When a 2D form of bismuth telluride (bilayer, 180° twist, Te on top of Te) is calculated with HSE06 hybrid DFT, the calculated bandgap energy is 1.23 eV.

We ran DFT (PBE) on wurtzite gallium nitride [P63mc, hexagonal] and found that its calculated bandgap energy is 1.98 eV. Measurements on it find a band gap of 3.39 eV (2H, 300 K).

When the tantalum tungsten selenide TaWSe4 [P-6m2, hexagonal] is calculated with DFT-LDA, the calculated bandgap energy is 0.00 eV.

We ran RPBE on In2Al2SbAsP2 [Pmm2] (3 + 3 superlattice) and found that its calculated bandgap energy is 0.42 eV.

When a 2D form of ordered In0.5Ga0.5S (2L, θ = 0°, S-over-hollow registry) is calculated with HSE06@PBE, the calculated bandgap energy is 2.23 eV.

We ran PBE+D3(BJ) on a 2D form of NbNI and found that its calculated bandgap energy is 0.00 eV.

When ordered In0.5Al0.25Ga0.25P0.5As0.5 [Pm, monoclinic] ((1+1) SL) is calculated with DFT (PBE), the calculated bandgap energy is 0.34 eV.

When a 2D form of niobium disulfide is calculated with rVV10, the calculated bandgap energy is 0.00 eV.

We ran rSCAN on PdNiGeSi [Pmm2, orthorhombic] and found that its calculated bandgap energy is 0.00 eV.

We ran HSE06@PBE on ordered MgTe0.5Se0.5 [P4/mmm, tetragonal] ((1+1) SL) and found that its calculated bandgap energy is 1.42 eV.

We ran GW (G0W0 from PBE) on InAl2PAs2 [Imm2, orthorhombic] (remark: doubtful: differences from other cells or methods may come from unequal k-meshes, smearings or other settings) and found that its calculated bandgap energy is 2.09 eV.

We ran HSE06@PBE on 3R-molybdenum diselenide [R3m, rhombohedral] and found that its calculated bandgap energy is 1.15 eV. In the lab, MoSe2 (R3m) shows an optical gap of 1.54 eV (nanostructure, 1 layer, photoluminescence).

We ran WC on Ba2AsPBr2 [P1, triclinic] ((3+3) SL) (remark: doubtful: the gap is so narrow that the bands may be crossed or inverted) and found that its calculated bandgap energy is 0.05 eV.

When Ti2PI [P-6m2, hexagonal] is calculated with revTPSS, the calculated bandgap energy is 0.00 eV.

When a sheet of Si3H is calculated with PBE0@PBE, the calculated bandgap energy is 2.16 eV.

We ran DFT (PBEsol) on ordered Sn0.5Si0.5O2 [I-4, tetragonal] and found that its calculated bandgap energy is 3.16 eV.